Calculated properties

Calculations on Ag3Cu2NiPb2 (space group Amm2) with PBEsol yield a mean density of states in a window of roughly ±0.2 eV centred on EF of 0.386 states/eV per atom. With PBE, we obtain for β-CoGa a volume per atom of 12 Å³ per atom. As measured, CoGa (Pm-3m) has a volume of 11.98 Å³/atom (diffraction). Calculations on Re2WMoO12 (space group P4mm) (+1.6% biaxial strain in the (001) plane) with PBEsol yield an ε⊥ (normal to the (001) plane) of -0.843 %. Calculations on FeCoMn2 (space group F-43m) (+2% equibiaxial strain in (111), other strain components zero) with PBE yield a ⟨dNN⟩ of 2.452 Å, a shortest Mn–neighbor distance in the first coordination shell of 2.450 Å and a distance from Mn to its farthest first-shell neighbor of 2.502 Å. Calculations on ordered W0.5Mo0.5Te2 (space group P-6m2) (+1% biaxial strain parallel to (0001)) with GW (G0W0@PBE) yield a calculated VBM–CBM gap of 1.0 eV. With PBE, we obtain for GaAl3O6 (space group R3) (-1% uniaxial strain along [0001]) a volume per atom of 9 Å³ per atom. With PBEsol, we obtain for CuFePt2F12 (space group P-1) (under uniaxial strain of -2.25% in the [100] direction) (remark: doubtful) a shortest Cu–neighbor distance in the first coordination shell of 2.013 Å and a distance from Cu to its farthest first-shell neighbor of 2.034 Å. With PET-OMAD-S (machine-learned potential), we obtain for Cs2NaYCl6 (dicesium sodium yttrium hexachloride) (space group Fm-3m) (P = 1 GPa) a volume per atom of 29 Å³ per atom. As measured, Cs2NaYCl6 (Fm-3m) at ambient pressure has a volume of 30.97 Å³/atom (diffraction).